Computed values

compound  space group  expt.  functional  V/N [Å³/atom]
tetragonal Al2BeSiN4  I-4, tetragonal  -  r2SCAN+rVV10  9.3
hexagonal Bi2PtZr6  P-62m, hexagonal  -  r2SCAN  22.8
cubic SnAc3I3  I4132, cubic  -  r2SCAN+rVV10  42.5
monoclinic Ni4Co3Hf2  C2/m, monoclinic  -  r2SCAN  12.6
FeRh5Al6  Immm  -  r2SCAN  12.9
monoclinic Sc3CO2  C2/m, monoclinic  -  r2SCAN  11.6
D019 GaTi3  P63/mmc, hexagonal  volume 16.54 Å³/atom (diffraction)  r2SCAN  16.2
tetragonal Sc2Na2Sb2O  I4/mmm, tetragonal  -  r2SCAN  22.5
tetragonal Pd5FeAs  P4/mmm, tetragonal  -  r2SCAN  15.3
W2Si  Fddd  -  PBEsol  14.3
orthorhombic AlBa3F9  Pnma, orthorhombic  volume 16.03 Å³/atom (diffraction)  r2SCAN  15.9
tetragonal ordered MgSn0.5Si0.5N2  I-42m, tetragonal  -  r2SCAN  12.1
trigonal Cu2HfP2  P-3m1, trigonal  -  r2SCAN  15.2
beta-gallium sesquiselenide  -  volume 24.56 Å³/atom (diffraction)  r2SCAN+rVV10  24.6
orthorhombic CoZrGe  Pnma, orthorhombic  -  r2SCAN  15.6
orthorhombic RhLi3H4  Cmcm, orthorhombic  -  r2SCAN  9.2
ZrSe3  P21/m  volume 23.89 Å³/atom (diffraction)  rev-vdW-DF2  23.9
HfZr2N4  Cmcm  -  HSE06  12.0
tetragonal Th3Si2  P4/mbm, tetragonal  volume 25.50 Å³/atom (diffraction)  r2SCAN  25.7
tetragonal Cu8Ni4Y  I4/mmm, tetragonal  -  r2SCAN  12.4
cryolite-type sodium hexafluoroscandate  -  volume 13.20 Å³/atom (diffraction)  r2SCAN+rVV10  12.6
Ag4As2O5  Pnna  -  r2SCAN  15.7
rhombohedral Mg3Li2Si2  R-3m, rhombohedral  -  r2SCAN  17.8
monoclinic Al2Ca5Si3O14  C2/c, monoclinic  -  r2SCAN  10.4
orthorhombic WVHf  Imma, orthorhombic  -  r2SCAN  17.1
tetragonal Ag2CaGeSe4  P-42m, tetragonal  -  r2SCAN  27.8
rhombohedral YKTe2  R-3m, rhombohedral  -  r2SCAN+rVV10  35.0
tetragonal MnLaSi  P4/nmm, tetragonal  -  r2SCAN  22.2
Ti2Nb3B6  Cmmm  -  r2SCAN  10.5
Hf4BN2  Imma  -  r2SCAN  14.0
orthorhombic ZrGaNaO4  Pmc21, orthorhombic  -  r2SCAN  11.2
triclinic cupric tungstate  P-1, triclinic  volume 11.10 Å³/atom (diffraction)  r2SCAN  11.1